Simulation summary

[GGA-PBEsol] Cs2AuBiI6 in P4/mmm: density = 5.545 g/cm³, mean distance to the nearest neighbour = 3.165 Å, lattice constant a = 5.982 Å, lattice constant c = 11.99 Å, mean distance from the I site to its 2 nearest neighbours = 2.994 Å
[LDA] C54 TiSi2 in Fddd, -2.4% biaxial strain in the (010) plane: computed band gap = 0.0 eV [experiment: unstrained TiSi2 (Fddd): band gap = 0 eV (a metal, no gap)]